Computed values

We ran PBEsol+D3(BJ) on trigonal Zn₃MgSe₄ (space group #156) (+1.5% biaxial strain in the (0001) plane) and found that its atomic volume is 24 Å^3/atom.
We ran PET-OMat-S (machine-learned potential) on rock-salt lutetium monosulfide and found that its atomic volume is 19 Å^3/atom. Experimentally, it has a volume of 18.82 Å³/atom (diffraction).
We ran MACE-MPA-0+D3(BJ) (machine-learned potential) on rhombohedral TiBi₂PbO₆ (space group #146) (+2% biaxial strain in the (0001) plane) and found that its atomic volume is 15 Å^3/atom.
When tetragonal SnCdO₂ (space group #129) is calculated with r²SCAN+D3(BJ), the atomic volume is 16 Å^3/atom.
We ran SevenNet-0 (machine-learned potential) on Sr2NiTeO6 (space group I4/m) (remark: not the ground state) and found that its atomic volume is 13 Å^3/atom. As measured, Sr2NiTeO6 (C2/m) has a volume of 12.33 Å³/atom (diffraction).
When La-123 (La-123) (-2% biaxial strain in the (001) plane) is calculated with r2SCAN, the atomic volume is 13 Å^3/atom.
When ScGaN2 (space group P3m1) is calculated with revPBE, the atomic volume is 14 Å^3/atom.
We ran PBE on NbN (space group Fm-3m) and found that its atomic volume is 11 Å^3/atom. Measurements on it find a volume of 10.47 Å³/atom (diffraction).
When hexagonal AlN (aluminum nitride) (space group #194) (+0.75% uniaxial strain along [11-20]) is calculated with PET-MAD-S 1.6 (machine-learned potential), the atomic volume is 8 Å^3/atom. In experiments on unstrained AlN (P63mc), the volume is 10.43 Å³/atom (diffraction).
When orthorhombic Ti₂PbBaO₆ (space group #38) (+1.5% biaxial strain in the (001) plane) is calculated with PBE, the atomic volume is 13 Å^3/atom.
When NaTaS3 (space group R3m) (at 2 GPa) is calculated with AM05, the atomic volume is 22 Å^3/atom.
We ran PET-OMat-S (machine-learned potential) on tetragonal Au₂AgN (space group #123) (+1% biaxial strain in the (001) plane) and found that its atomic volume is 21 Å^3/atom.
When spinel Y2CdS4 (space group Fd-3m) is calculated with r2SCAN, the atomic volume is 25 Å^3/atom.
When monoclinic TiW₃S₂Se₆ (space group #6) is calculated with PBE+D3(BJ), the atomic volume is 19 Å^3/atom.
We ran MACE-MPA-0 (machine-learned potential) on Fe2PtNi9 (space group Cmmm) and found that its atomic volume is 12 Å^3/atom.
When orthorhombic BaCsBr₃ (space group #62) is calculated with PET-OMat-S (machine-learned potential), the atomic volume is 47 Å^3/atom.